First-principles data

* KO3Br in R3m: HSE06 hybrid DFT calculated Eg (direct) 5.599 eV
* hafnium titanate in P-421m: HSEsol calculated Eg (direct) 4.067 eV
* Sc4AlN5 in C2/m: DFT (PBE) calculated Eg (direct) 1.308 eV
* indium sulfide in R-3c: DFT (PBE) calculated Eg (direct) 0.461 eV; vs observed: In2S3 (β, I41/amd): smallest direct gap 2.03 eV (300 K, optical)
* pyrite-type platinum diphosphide (001) surface, 11.4-Å-thick slab: HSE06 hybrid DFT (remark: doubtful: the step to a band edge, which was taken from another method's bands, may not hold here) calculated Eg (direct) 0.510 eV
* BaSrCuO2Br in R3m: revTPSS calculated Eg (direct) 2.458 eV
* SiGeO4 (100) surface in P21, 4.4-Å-thick slab: DFT (PBEsol) calculated Eg (direct) 4.039 eV
* In2TeSe in R3m: PBE+D3(BJ) (remark: doubtful: the gap is so narrow that the bands may be crossed or inverted) calculated Eg (direct) 0.069 eV
* cinnabar mercury telluride (10-10) surface, 11.0-Å-thick slab: HSE06@PBE calculated Eg (direct) 1.427 eV; vs observed: bulk HgTe (F-43m): band gap 0.0 eV (300 K)
* zinc blende beryllium telluride (110) surface, 5.9-Å-thick slab: r2SCAN+D4 calculated Eg (direct) 2.267 eV; vs observed: bulk BeTe (zinc blende, F-43m): smallest direct gap 4.1 eV (300 K, optical reflection)
* Hf3SnSe2S6 in C2/m, two-dimensional structure, 1L nanosheet: r2SCAN+rVV10 calculated Eg (direct) 0.317 eV
* HZO (010) surface in P21/m, 3.6-Å-thick slab: HSE06@PBE calculated Eg (direct) 5.614 eV
* 4H-silicon carbide (10-10) surface, d_slab = 8.0 Å, hydrogen termination: HSE06@PBE calculated Eg (direct) 3.766 eV; vs observed: bulk SiC (3C, F-43m): smallest direct gap 6.0 eV (298 K)
* 2H-WS2 in P63/mmc, sheet, 1 layer: DFT-LDA calculated Eg (direct) 1.998 eV; vs observed: WS2 (P63/mmc): smallest direct gap 1.97 eV (roughly, as the A exciton's energy, at an unstated temperature, by spectroscopic ellipsometry, on exfoliated multilayer flakes)
* Zn2SeTe (11-20) surface in P3m1, 4.1-Å-thick slab: HSEsol calculated Eg (direct) 3.628 eV; vs observed: bulk ZnSe0.5Te0.5 (alloy, F-43m): band gap 2.12 eV
* antimony telluride in R-3m, two-dimensional structure, 2L: HSE06 hybrid DFT calculated Eg (direct) 0.626 eV
* MgSnSSe in R3m, (11-20) surface, 3.9 Å film: HSE06@PBE calculated Eg (direct) 3.230 eV
* SnZnSe2 in R3m: HSE06 hybrid DFT (remark: doubtful: the step to a band edge, which was taken from another method's bands, may not hold here) calculated Eg (direct) 0.841 eV
* t-tellurium (0001) surface, 11.9-Å-thick slab: HSE06 hybrid DFT (remark: doubtful) calculated Eg (direct) 0.931 eV; vs observed: bulk Te (hexagonal, P3121): band gap 0.33 eV
* WMoSe4 in Pmmn: r2SCAN+rVV10 calculated Eg (direct) 1.193 eV; vs observed: WMoSe4 (alloy, P63/mmc): smallest direct gap 1.56 eV (optical absorption at room temperature)
* germanium phosphide in C2/m, two-dimensional structure, 1L nanosheet: PBE0@PBE calculated Eg (direct) 3.129 eV; vs observed: bulk GeP (C2/m): band gap 0.9 eV
* CaBaS2 in R-3m: HSE06@PBE calculated Eg (direct) 3.503 eV
* monoclinic HfO2 in P21/c, (010) surface, 10.3 Å film: HSE06@PBE calculated Eg (direct) 3.284 eV; vs observed: bulk HfO2 (monoclinic, P21/c): smallest direct gap 5.61 eV (powder, 300 K, diffuse reflectance)
* β-silicon nitride (0001) surface, 5.8-Å-thick slab: HSE06@PBE calculated Eg (direct) 3.728 eV; vs observed: bulk Si3N4 (cubic spinel, Fd-3m): band gap 4.8 eV (powder, soft X-ray absorption and emission spectroscopy)